First-principles data

Ag2CdSiTe4 in I-42m / r²SCAN0 / calculated direct gap Eg,dir: 1.918 eV
Hf2SnTiO8 in Cmm2, orthorhombic / hybrid DFT (HSE06) / calculated direct gap Eg,dir: 4.117 eV
RbKPdC2 in P3m1 / sX-LDA / calculated direct gap Eg,dir: 2.620 eV
Bi4Se4I3Cl in Cm, monoclinic / SCAN0 / calculated direct gap Eg,dir: 2.595 eV
chalcopyrite zinc silicon nitride / MVS / calculated direct gap Eg,dir: 4.053 eV
ScGaAlN3 in P3m1, trigonal, -0.75% equibiaxial strain in (0001) / vdW-DF-C09 / calculated direct gap Eg,dir: 1.992 eV
LiTlS in P3m1, trigonal, shear strain of +3.38% between the [0001] and [1-100] directions / HSEsol / calculated direct gap Eg,dir: 2.475 eV
ordered In0.75Al0.25P in P3m1, trigonal / hybrid DFT (HSE06) / calculated direct gap Eg,dir: 1.881 eV [expt.: In0.75Al0.25P (alloy, P63mc): band gap = 2.05 eV (nanostructure, 300 K, cathodoluminescence)]
MgO in P3m1 / PBEsol+D3 / calculated direct gap Eg,dir: 3.493 eV [expt.: MgO (rock-salt, Fm-3m): band gap = 7.8 eV (approximate)]
ordered Mg0.5Zn0.5S in Pna2_1, orthorhombic / hybrid DFT (HSE06) / calculated direct gap Eg,dir: 4.036 eV
Na2CaPbBr6 in R3, rhombohedral / LDA (VWN) / calculated direct gap Eg,dir: 3.747 eV
CaMg2Se3 in P-3m1 / RS-DDH / calculated direct gap Eg,dir: 3.543 eV
BiSbV2O8 in P2, monoclinic / hybrid DFT (HSE06) / calculated direct gap Eg,dir: 3.608 eV
SnGeBi2Te5 in R3m, rhombohedral, uniaxial [1-100] strain of +1.6% / hybrid DFT (HSE06) / calculated direct gap Eg,dir: 0.422 eV
LiCu2PSe4 in I-42m / r²SCAN+D4+SOC / calculated direct gap Eg,dir: 1.149 eV
AlSiTe3 in C2/m, monoclinic, +1% equibiaxial strain in (001) / hybrid DFT (HSE06) / calculated direct gap Eg,dir: 1.806 eV